DFT results

B31 NiSi (+1% strain along the [010] axis, no transverse cell relaxation) was studied in DFT-PBE, where its density of states within about 0.2 eV of the Fermi level equals 0.248 states/eV per atom.
YBaCuRuO5 [P4mm, no. 99] (biaxially strained by -0.8% in the (001) plane) was studied in DFT-PBEsol, where its density of states within about 0.2 eV of the Fermi level equals 0.410 states/eV per atom, its spin polarisation near the Fermi level equals -0.29 %, its energy relative to the unstrained cell equals 2.322 meV/atom and its mean in-plane stress, positive in tension equals -3.544 GPa.
TiN was studied in DFT-PBE, where its density of states within about 0.2 eV of the Fermi level equals 0.428 states/eV per atom and its mean Fermi velocity equals 6.969 10⁵ m/s.
Within DFT-PBEsol, ordered Si1.5Ge0.5C [I-4m2, no. 119] is found to have a density of states within about 0.2 eV of the Fermi level of 0.197 states/eV per atom.
In the lab, unstrained Ni (Fm-3m) shows an ordered moment of 0.6 μB (for Ni, reduced to saturation at 0 K). Within DFT-PBE, hcp Ni [P63/mmc] (+3% biaxial strain in the (0001) plane, other dimensions held) is found to have a density of states within about 0.2 eV of the Fermi level of 2.127 states/eV per atom, a spin polarisation near the Fermi level of -83.92 % and a largest spin moment on one atom of 0.703 μB.
Within DFT-PBE, Eu2CrMnBi4 [Imm2, no. 44] (remark: doubtful) is found to have a density of states within about 0.2 eV of the Fermi level of 0.952 states/eV per atom and a spin polarisation near the Fermi level of 0.87 %.
As measured, HfN (Fm-3m) has a shear modulus of 141 GPa (isotropic average), a Young's modulus of 411 GPa (rock salt), a C11 of 679 GPa (rock salt) and a C12 of 119 GPa (rock salt). Within DFT-PBEsol, rock-salt HfN [Fm-3m, no. 225] is found to have a density of states within about 0.2 eV of the Fermi level of 0.294 states/eV per atom, a mean Fermi velocity of 11.31 10⁵ m/s, a shear modulus (Hill average) of 162.8 GPa, a Young's modulus (Hill average) of 410.1 GPa, an elastic constant C11 of 619.6 GPa and an elastic constant C12 of 117.1 GPa.
Within DFT-PBEsol, Ba2Cu2PSb [P-6m2, no. 187] (biaxially strained by +3% in the (0001) plane) (remark: doubtful) is found to have a density of states within about 0.2 eV of the Fermi level of 0.144 states/eV per atom.
HfPtGe [P-62m] (at 2 GPa) was studied in AM05, where its density of states within about 0.2 eV of the Fermi level equals 0.338 states/eV per atom.
Within DFT-PBEsol, TaC2 [P6/mmm, no. 191] (using the TaB2 cell parameters) is found to have a density of states within about 0.2 eV of the Fermi level of 0.484 states/eV per atom and a mean Fermi velocity of 7.909 10⁵ m/s.
Within MS2, PtHg2 [P4/mmm, no. 123] (under uniaxial strain of +3% in the [110] direction) is found to have a density of states within about 0.2 eV of the Fermi level of 0.323 states/eV per atom, an energy relative to the unstrained cell of 2.119 meV/atom and a uniaxial stress, positive in tension of 0.939 GPa.
Within LAK, RuNi2Si6 [P-3m1, no. 164] (biaxially strained by +2.4% in the (0001) plane) is found to have a density of states within about 0.2 eV of the Fermi level of 0.247 states/eV per atom.
Experiment gives unstrained BiFeO3 (perovskite, R3c) an ordered moment of 3.7 μB (for Fe, neutron diffraction). Within WC, BiFeO3 [R3c] (+2% biaxial strain in the (10-10) plane) is found to have a density of states within about 0.2 eV of the Fermi level of 0.600 states/eV per atom, a spin polarisation near the Fermi level of -58.05 % and a largest spin moment on one atom of 2.424 μB.
Nb2Cu [P4/mmm] was studied in DFT-PBE, where its density of states within about 0.2 eV of the Fermi level equals 0.716 states/eV per atom and its mean Fermi velocity equals 4.370 10⁵ m/s.
Within MS2, Cs2CdPbH6 [Fm-3m, no. 225] is found to have a density of states within about 0.2 eV of the Fermi level of 0.072 states/eV per atom.
Within DFT-PBEsol, WC-type MoN [P-6m2, no. 187] is found to have a density of states within about 0.2 eV of the Fermi level of 0.527 states/eV per atom and a mean Fermi velocity of 6.448 10⁵ m/s.